| Compound | Symmetry | Method | Remark | Formation energy [eV atom⁻¹] | measured |
|---|---|---|---|---|---|
| CaAgGeSi2 | I4mm | r2SCAN | - | -0.1 | - |
| half-Heusler ZrNiGe | F-43m | PET-OMat-S (machine-learned potential) | - | -0.8 | - |
| Ba2Ag2SO3 | Fmmm | r2SCAN | - | -1.4 | - |
| AgAuCuZn | Pmmm | r2SCAN | - | -0.1 | - |
| LiTl | Pm-3m | r2SCAN | - | -0.3 | formation enthalpy -53.55 kJ/mol, or -0.2775 eV/atom (293 K, quoted from Kubaschewski) |
| Al₅InPt | P4/mmm | r2SCAN | - | -0.3 | - |
| PtZn | P4/nmm | r2SCAN | - | -0.4 | - |
| AuHgPd₄Zr₂ | Cmmm | HSE06 | - | -0.8 | - |
| Cd₃MgS₄ | P-43m | PBEsol | - | -0.8 | - |
| Br₄ClILu₂ | P1 | r2SCAN+rVV10 | doubtful: it includes the strain energy of another functional's geometry | -2.3 | - |
| W2VB4 | Immm | RPA@r2SCAN | - | -0.5 | - |
| HfTiTe6 | Pm | OFR2 | doubtful: it includes the strain energy of another functional's geometry | -0.6 | - |
| Hg₂P₄SiSn | I-4 | PBEsol | - | 0.0 | - |
| Ca₆SSeTe₄ | C2/m | optB86b-vdW | doubtful: it includes the strain energy of another functional's geometry | -1.9 | - |
| AlBBaF₂O₃ | P6₃/m | r2SCAN+D4 | - | -3.5 | - |
| OPb₂Se | I-42d | r2SCAN | - | -0.7 | - |
| Ag₅Pt | Pmmm | MACE-MPA-0 (machine-learned potential) | - | 0.0 | - |
| AgNbNi₄ | F-43m | HSE06 | - | 0.0 | - |
| As₃La₃LuSb₃Y₂ | Cm | HSE06 | - | -1.6 | - |
| CdGa₂S₃Se | P1 | r2SCAN | - | -0.8 | - |
| AgSnZn | P6₃mc | AM05 | - | 0.1 | - |
| Ni₂PtRuSi₂ | P4mm | SCAN | doubtful: it includes the strain energy of another functional's geometry | -0.6 | - |
| Mo₅Ta₄W₃ | Imm2 | r2SCAN+SOC | - | -0.1 | - |
| MgPt₂SrTa | I-4m2 | optB86b-vdW | - | -0.6 | - |
| LiPbRuTa | F-43m | PBEsol | - | -0.1 | - |
| HfSc2Ru3 | P4/mmm | PBEsol | - | -0.6 | - |
| Ag₂O₆SiTe | R3 | r2SCAN+rVV10 | - | -1.4 | - |
| AlCu₂InO₄ | P2/m | r2SCAN | - | -1.7 | - |
| Co₂GaLa | R-3m | TPSS | doubtful: it includes the strain energy of another functional's geometry | -0.2 | - |
| MgHgZnSSe2 | Cc | PBEsol | - | -0.7 | - |
| Cu₄In₂ScTi | P4/mmm | SCAN | - | -0.3 | - |
| Al₂BIn₂N₅ | R3m | PBEsol | - | -0.5 | - |